According to PBEsol, NdBa2SbO6 (R-3) has a f-electron excitation energy to the unoccupied bands in the Hubbard-I approximation of 6.5 eV.
According to r²SCAN, Pd6TaHf (P4/mmm) has a cell volume per atom of 15.5 A^3/atom.
According to r²SCAN, CsNa2P (Pmmn) has a lattice thermal conductivity along the most conductive direction at 300 K (BTE, r2SCAN) of 1.58 W m⁻¹ K⁻¹.
According to r2SCAN+U, GeVO5P (P-1) has a maximum on-site magnetic moment of 1.54 μ_B, a μ0M of 0.00 T and an energy of the lowest non-ferromagnetic order relative to the ferromagnetic state of -1 meV per magnetic atom.
According to r²SCAN, Cu4CaP2 (P21/c) has a magnetization M of 0.00 Bohr magnetons per atom.
According to Boltzmann equation in r2SCAN, with Ca's mass set to 87.6, Ga4CaO7 (C2/c) (temperature: 300, mass of: Ca, mass: 87.6) has an orientation-averaged phonon thermal conductivity at 300 K from the Boltzmann transport equation using r²SCAN and a modified mass for one element of 6.39 W m⁻¹ K⁻¹, a r2SCAN Boltzmann-transport lattice thermal conductivity κl along the best-conducting direction at 300 K after mass substitution on one element of 8.28 W m⁻¹ K⁻¹, a lattice thermal conductivity along the least conductive direction at 300 K (BTE, r2SCAN, one element's atomic mass modified) of 5.34 W m⁻¹ K⁻¹, a ratio of maximum to minimum directional lattice thermal conductivity at 300 K from the Boltzmann transport equation with r2SCAN and an altered atomic mass for one element of 1.55, a direction-averaged κL at 300 K without isotope scattering (r2SCAN phonon BTE, modified atomic mass for one element) of 6.43 W m⁻¹ K⁻¹ and an average frequency-normalised phonon broadening at 300 K from Boltzmann transport in r2SCAN with a modified mass for one element of 1.30 %.
According to HSE06, Hf2Zn3O7 (Cmc21) (temperature: 300) has a phonon thermal conductivity in the direction of highest conductivity at 300 K from HSE06 Boltzmann transport calculations of 3.62 W m⁻¹ K⁻¹, a directionally averaged lattice thermal conductivity κL of the isotopically pure crystal at 300 K from the HSE06 phonon BTE of 3.54 W m⁻¹ K⁻¹, a fractional four-phonon scattering rate Γ4/Γ_tot of heat-carrying phonons at 300 K from the HSE06 Boltzmann transport equation (BTE) of 6.6 %, a cutoff MFP giving half of the total lattice thermal conductivity at 300 K by the BTE with the HSE06 hybrid functional of 45.7 nm, a lattice contribution to the a-axis thermal conductivity at 300 K (HSE06 + BTE) of 3.59 W m⁻¹ K⁻¹ and a lattice contribution to the thermal conductivity along b at 300 K (Boltzmann transport, HSE06 hybrid functional) of 3.62 W m⁻¹ K⁻¹.
At the Boltzmann equation in r2SCAN level, SrPo (Fm-3m) (temperature: 300) shows an isotropic average of the lattice thermal conductivity at 300 K at the r2SCAN level of 6.29 W m⁻¹ K⁻¹, a lattice thermal conductivity along the least conductive direction at 300 K (BTE, r2SCAN) of 6.29 W m⁻¹ K⁻¹, a κL,max/κL,min at 300 K (r2SCAN, BTE) of 1.00, a ⟨Γ/ω⟩ (phonon BTE, r2SCAN, 300 K) of 1.20 % and a proportion of κL due to wave-like phonon tunnelling at 300 K (Boltzmann equation, r2SCAN) of 1.00 %.
At the r2SCANh level, ZnCu2SiTe3S (Cm) shows a computed band gap of 1.15 eV.
At the r²SCAN level, the (0 0 1) surface of Zn2Cu5Ge (Pm) shows a specific surface energy of 1.14 J/m2.
At the HSE06+D3 level, AgSbS2 (Pnma) shows a computed minimum vertical gap between the valence and conduction bands of 2.18 eV, a crystallographic density Dx of 5.50 g/cm³ and an energy above the convex hull of competing phases of 11 meV/atom. In experiments on AgSbS2 (miargyrite, C2/c), the density is 5.19 g/cm³. In experiments on AgSbS2 (miargyrite, monoclinic, Cc), the band gap is 1.72 eV (powder, diffuse reflectance spectroscopy).
At the r²SCAN level, the (1 0 5) surface of Nb5SiB2 (I4/mcm) shows a specific surface energy of 2.95 J/m2.
According to PBEsol, Sr3Al3N5 (P-1) (temperature: 300) has a phonon thermal conductivity κph in the best heat-conducting direction at 300 K (Boltzmann transport, PBEsol functional) of 5.65 W m⁻¹ K⁻¹, an orientation-averaged κph at 300 K with all elements monoisotopic, from PBEsol Boltzmann transport of 4.72 W m⁻¹ K⁻¹, a PBEsol-BTE ratio of four-phonon to total scattering for heat-transporting modes at T = 300 K of 7.0 %, a MFP above which phonons contribute half of κL at 300 K from the Boltzmann transport equation with PBEsol of 83.2 nm, a lattice thermal conductivity along the a axis at 300 K from the Boltzmann transport equation with the PBEsol functional of 4.86 W m⁻¹ K⁻¹ and a lattice thermal conductivity along the b axis at 300 K from the Boltzmann transport equation with PBEsol of 4.49 W m⁻¹ K⁻¹.
According to r2SCAN+U, FeCrTeO6 (P42nm) has a crystallographic density Dx of 5.76 g/cm³ and an energy above the convex hull of competing phases of 2 meV/atom.
At the r²SCAN level, Zn4Cu4Ca3 (Immm) shows an E_form of -0.16 eV/atom.
According to HSE06, InCo4AgSe8 (F-43m) has a phonon thermal conductivity in the direction of highest conductivity at 300 K from HSE06 Boltzmann transport calculations of 8.43 W m⁻¹ K⁻¹.
According to HSE06, GaCo4AgSe8 (F-43m) has a computed band gap of 1.03 eV.
At the r2SCAN, from the Fermi surface level, Zr3GaC (Pm-3m) shows a ⟨ħω_p⟩ of 3.42 eV.
At the AMSET without the carriers' screening of phonons (r2SCAN's bands fitted to HSE06's, with spin-orbit coupling) level, GaTlSe3 (P21/c) shows an AMSET hole drift mobility at T = 900 K of 1 cm²/Vs, a p-type PF_max (AMSET, 900 K) of 1.1 μW/(cm K²), a thermoelectric power from AMSET for 10¹⁹ holes/cm³ at 900 K of 490 uV/K, a figure of merit zT at 900 K and optimal hole doping, using an assumed value of κl of 0.10, a hole drift mobility along the second-best axis at T = 900 K from AMSET of 1 cm²/Vs and a Fröhlich scattering rate for holes in the pristine material at 900 K of 1124.5 per ps.
At the isotropic Eliashberg theory in PBEsol, with spin-orbit coupling level, Nb2Ta2Ti (C2/m) shows a superconducting transition temperature from isotropic Eliashberg theory including spin-orbit coupling of 17.1 K.
According to r²SCAN, Cd4ErSr (P6/mmm) has a shear modulus of 28 GPa and a modulus of elasticity in tension of 69 GPa.
At the LDA level, Al3ZnZr2 (P63/mmc) shows a magnetization M of 0.00 Bohr magnetons per atom.
According to Boltzmann equation in r2SCAN, Mn5O8 (C2/m) has a proportion of κL due to wave-like phonon tunnelling at 300 K (Boltzmann equation, r2SCAN) of 2.82 % and a ⟨Γ/ω⟩ (phonon BTE, r2SCAN, 300 K) of 1.15 %.
At the r²SCAN level, the (3 1 0) surface of ZnZr (Pm-3m) shows a work function φ of 3.80 eV.
According to Boltzmann equation in r2SCAN+U+rVV10, VMg2Cl6 (C2/m) has a κC/(κP + κC) at T = 300 K (r2SCAN+U phonon BTE) of 3.00 %, a phonon thermal conductivity anisotropy factor at 300 K (most over least conductive direction, vdW-corrected r2SCAN+U) of 9.4 and an avg. phonon Γ/ω (r2SCAN+U+vdW, 300 K) of 1.6 %.
At the Boltzmann equation in r2SCAN level, BaMnTeO6 (P-31c) (temperature: 300) (remark: without scattering by spins) shows a lattice thermal conductivity (κxx + κyy + κzz)/3 at 300 K (r2SCAN, BTE) of 7.42 W m⁻¹ K⁻¹, a lattice thermal conductivity along the least conductive direction at 300 K (r2SCAN) of 4.32 W m⁻¹ K⁻¹ and a κL,max/κL,min at 300 K (r2SCAN, BTE) of 2.08.
According to r²SCAN, ThTiO4 (I41/a) has a crystallographic density Dx of 7.27 g/cm³, an energy above the convex hull of competing phases of 17 meV/atom and a cohesive energy of 7.39 eV/atom.
According to r²SCAN, the (0 0 1) surface of W3Ta13 (Amm2) has a specific surface energy of 2.73 J/m2.
At the r²SCAN level, the (1 3 0) surface of In2AuCa (Cmcm) shows a work function φ of 3.65 eV.
According to HSE06, on the structure from r2SCAN+U, of the electrons alone, at long wavelengths, Ti3FeRbO8 (Cm) has a refractive index from the HSE06 hybrid functional of 2.199 and a birefringence Δn calculated with HSE06 of 0.232.
According to HSE06, Sn3Ca2O8 (P63mc) has a lattice contribution to the a-axis thermal conductivity at 300 K (HSE06 + BTE) of 8.77 W m⁻¹ K⁻¹, a lattice contribution to the thermal conductivity along b at 300 K (Boltzmann transport, HSE06 hybrid functional) of 8.77 W m⁻¹ K⁻¹, a lattice thermal conductivity along the c axis at 300 K (BTE, HSE06) of 4.71 W m⁻¹ K⁻¹, a cutoff MFP giving half of the total lattice thermal conductivity at 300 K by the BTE with the HSE06 hybrid functional of 55.3 nm, a directionally averaged lattice thermal conductivity κL of the isotopically pure crystal at 300 K from the HSE06 phonon BTE of 7.55 W m⁻¹ K⁻¹ and a fractional four-phonon scattering rate Γ4/Γ_tot of heat-carrying phonons at 300 K from the HSE06 Boltzmann transport equation (BTE) of 2.4 %.
According to r2SCANh, of the electrons alone, at long wavelengths, CaHfN2 (R-3m) has an optical anisotropy Δn of 0.248 and a n of 2.715.